Calculations on Ta2W3Ge5Si5 (space group Cm) (-3.6% uniaxial strain along [010], other dimensions held) with PBEsol yield an average DOS within approximately ±0.4 eV of the Fermi level of 0.255 states/eV per atom, an elastic strain energy of 28.25 meV per atom and a uniaxial stress (tension positive) of -18.07 GPa.
With rev-vdW-DF2, we obtain for Pb8C7Ge (space group P3m1, #156) an average DOS within approximately ±0.4 eV of the Fermi level of 0.231 states/eV per atom.
With LDA, we obtain for In3Al3N4As2 (space group P3m1, #156) an average DOS within approximately ±0.4 eV of the Fermi level of 0.071 states/eV per atom.
With PBE, we obtain for CuSeS (space group Pca21) an average DOS within approximately ±0.4 eV of the Fermi level of 0.566 states/eV per atom.
Calculations on CuIn2Al3O8 (space group Cm) (+0.8% biaxial strain in the (001) plane) with PBE (remark: doubtful) yield an average DOS within approximately ±0.4 eV of the Fermi level of 0.111 states/eV per atom and a spin polarisation near the Fermi level of -23.16 %.
Calculations on Zr4Co7Ge6 (space group Im-3m, #229) with r²SCAN yield an average DOS within approximately ±0.4 eV of the Fermi level of 0.462 states/eV per atom.
With WC, we obtain for fcc cobalt (in the ferromagnetic phase) an average DOS within approximately ±0.4 eV of the Fermi level of 1.086 states/eV per atom, a spin polarisation near the Fermi level of -69.26 % and a max. atomic spin moment m_s of 1.667 Bohr magnetons. As measured, Co (cubic close-packed (fcc), nanocrystalline, Fm-3m) has an ordered moment of 1.8 μB (film, 21.6 nm, for Co, 300 K, SQUID magnetometry).
With r²SCAN, we obtain for orthorhombic TiNiSi (space group Pnma) (-1% biaxial strain in the (001) plane) an average DOS within approximately ±0.4 eV of the Fermi level of 0.466 states/eV per atom.
With PBE, we obtain for Sn2SSe3 (space group P-6m2) (remark: doubtful) an average DOS within approximately ±0.4 eV of the Fermi level of 0.386 states/eV per atom.
With PBEsol, we obtain for Sr4RhSbO8 (space group C2/m) (remark: doubtful) an average DOS within approximately ±0.4 eV of the Fermi level of 0.129 states/eV per atom.
With LDA, we obtain for Pt4S3Se3Te2 (space group Pm, #6) an average DOS within approximately ±0.4 eV of the Fermi level of 0.432 states/eV per atom.
With WC, we obtain for TaNb4VN6 (space group P4/mmm) (at 10 GPa) an average DOS within approximately ±0.4 eV of the Fermi level of 0.494 states/eV per atom, a spin polarisation near the Fermi level of 6.80 % and a max. atomic spin moment m_s of 0.889 Bohr magnetons.